DFT results

With PET-MAD-S 1.6 (machine-learned potential), we obtain for ordered Ta₀.₅Nb₀.₅N in P6̄, #174 a bulk modulus of 278 GPa.
Calculations on ordered CdSe₀.₅Te₀.₅ in R3m, #160 with DFT-PBE yield a density of 5.418 g/cm³, a mean distance to the nearest neighbour of 2.734 Å, a lattice constant a of 4.538 Å, a lattice constant c of 22.24 Å and a mean distance from the Cd site to its 4 nearest neighbours of 2.781 Å.
With DFT-r2SCAN, we obtain for ordered Hf₀.₅Zr₀.₅ in P6̄m2, #187 (-1.5% equibiaxial strain in (0001)) a volume of 22.4 Å³ per atom.
With vdW-DF2, we obtain for PtAs in P63/mmc a calculated band gap of 0.00 eV.
Calculations on Ir₃Ni₃GeSi₂ in P6̄, #174 with DFT-PBE yield a density of states within about 0.2 eV of the Fermi level of 0.561 states/eV per atom.
With LAK, we obtain for PbCdS₂ in P4/mmm, #123 a formation energy of -0.72 eV per atom.
Calculations on fluorite-type Al₂Cu (-3% biaxial strain parallel to (001), zero out-of-plane strain) with DFT-r2SCAN yield a density of states within about 0.2 eV of the Fermi level of 0.262 states/eV per atom, a mean Fermi velocity of 11.72 10⁵ m/s, an energy relative to the unstrained cell of 23.59 meV/atom and a mean in-plane stress, positive in tension of -8.636 GPa.
Calculations on rhombohedral LaGaO₃ in R3̄c, #167 (-1.5% equibiaxial strain in (0001)) with DFT-PBEsol yield a strain normal to the (0001) plane of 1.071 %.
Calculations on AlBN₂ in P6̄m2, #187 with rev-vdW-DF2 yield a formation energy of -0.55 eV per atom.
With PET-OMAD-S (machine-learned potential), we obtain for ordered BeZnSe₀.₅S₀.₅Te in P3m1, #156 a volume of 21.6 Å³ per atom.
Calculations on ordered Mg₀.₅Cd₀.₅Te in P3m1, #156 (uniaxial strain ∥ [112̄0]: +3%) with DFT (LDA) yield a lattice constant a of 4.513 Å, a lattice constant c of 7.341 Å, a density of 4.919 g/cm³, a mean distance to the nearest neighbour of 2.770 Å, a shortest distance from Cd to its first shell of neighbours of 2.784 Å and a longest distance from Cd to its first shell of neighbours of 2.800 Å.
With DFT-PBE, we obtain for CdInAlO₄ in Imma, #74 (+4.5% biaxial strain parallel to (001), zero out-of-plane strain) a hole mass (harmonic mean over directions) of 1.789 m_e and a mean in-plane stress, positive in tension of 10.86 GPa.
With DFT-PBE, we obtain for ScGa₂AlO₆ in R3, #146 a mean electron effective mass of 0.38 electron masses.
Calculations on BeZnO2 in P3m1 with DFT-PBE yield a formation energy of -1.93 eV per atom.
With PET-OMAD-S (machine-learned potential), we obtain for ordered Sc₀.₆Al₀.₄N in C2/m, #12 (-3% equibiaxial strain in (100)) an energy relative to the unstrained cell of 28.53 meV/atom and a mean in-plane stress, positive in tension of -15.82 GPa.
In experiments on MoSSe (Janus 2H-type monolayer, P3m1), the highest zone-centre phonon is 441 cm⁻¹ (monolayer, 298 K, Raman). With r2SCAN+rVV10, we obtain for 3R-MoSSe (remark: without LO-TO splitting) a highest zone-center phonon frequency of 439 cm⁻¹.
Calculations on CoPtSi₄ in R3̄m, #166 with SCAN yield a density of states within about 0.4 eV of the Fermi level of 0.211 states/eV per atom.
Measurements on CuInCr4S8 (F-43m) find a = 10.06 Å (A-site ordered cubic spinel, 300 K, synchrotron powder XRD). With DFT-PBE, we obtain for A-site-ordered spinel CuInCr₄S₈ a density of 4.121 g/cm³, a mean distance to the nearest neighbour of 2.395 Å, a lattice constant a of 10.12 Å and a mean distance from the In site to its 4 nearest neighbours of 2.461 Å.
Experiment gives unstrained ZnS (16-layer polytype, P63mc) a volume of 19.78 Å³/atom (diffraction). With Stillinger-Weber (force field), we obtain for ZnS in P6₃mc, #186 (-1% equibiaxial strain in (0001)) a volume of 19.6 Å³ per atom.
With DFT-PBE, we obtain for Tl₃Mg in P6₃/mmc, #194 (uniaxial strain ∥ [112̄0]: +3%) a volume of 28.4 Å³ per atom.
With PET-OMat-S+D3(BJ) (machine-learned potential), we obtain for InGaS2 in P-6m2 a lowest optical phonon at the zone centre (negative if imaginary) of 22.67 cm⁻¹.
With B3LYP, we obtain for β-Ge3N4 in P63/m (+1.5% uniaxial strain along [1-100]) a calculated smallest direct gap of 3.946 eV.
Calculations on Ni₃AgCu₂Sn₂ in Cmmm, #65 (+0.8% equibiaxial strain in (100)) with DFT-PBE yield a volume of 14.6 Å³ per atom.
With DFT-PBE, we obtain for BaTiPCl in R3m, #160 (same cell size and shape as BaHfPCl) (remark: doubtful) a density of states within about 0.2 eV of the Fermi level of 0.571 states/eV per atom.
With PET-OMat-S (machine-learned potential), we obtain for TaNbCo₃Ga in P6̄m2, #187 (uniaxial strain ∥ [0001]: -2.4%) an energy relative to the unstrained cell of 6.049 meV/atom and a uniaxial stress, positive in tension of -6.169 GPa.
Calculations on Mg₁₄CdSb in P6̄m2, #187 with r2SCAN+rVV10 yield a density of states within about 0.4 eV of the Fermi level of 0.364 states/eV per atom.
Calculations on KLaTi₂O₆ in Amm2, #38 (under an applied pressure of 4 GPa) with DFT-PBE yield a longest distance from O to its first shell of neighbours of 2.014 Å and a change in volume of -2.841 %.
With DFT (LDA), we obtain for ordered Sn₀.₆₂₅Ge₀.₃₇₅O in Cm, #8 (remark: doubtful: the cell's symmetry or starting geometry may have kept it from a lower structure) a hole mass (harmonic mean over directions) of 1.096 m_e.
Calculations on ordered Sn₀.₂₅Si₀.₇₅O₂ in Cmmm, #65 (Cmm2 atomic arrangement) with DFT-PBE yield a volume of 9.1 Å³ per atom.
With MACE-MPA-0+D3(BJ) (machine-learned potential), we obtain for Rb₂Pd₃Se₄ in Fddd, #70 (-0.75% equibiaxial strain in (001)) an energy relative to the unstrained cell of 0.503 meV/atom and a mean in-plane stress, positive in tension of -0.419 GPa.
Calculations on GeHf₂N₄ in I4̄2d, #122 with DFT-PBEsol (remark: doubtful: it includes the strain energy of another functional's geometry) yield a formation energy of -1.15 eV per atom.
With PET-OMat-S (machine-learned potential), we obtain for ZrTi₂PdSi₄ in Pmmm, #47 a lowest optical phonon at the zone centre (negative if imaginary) of -117.1 cm⁻¹.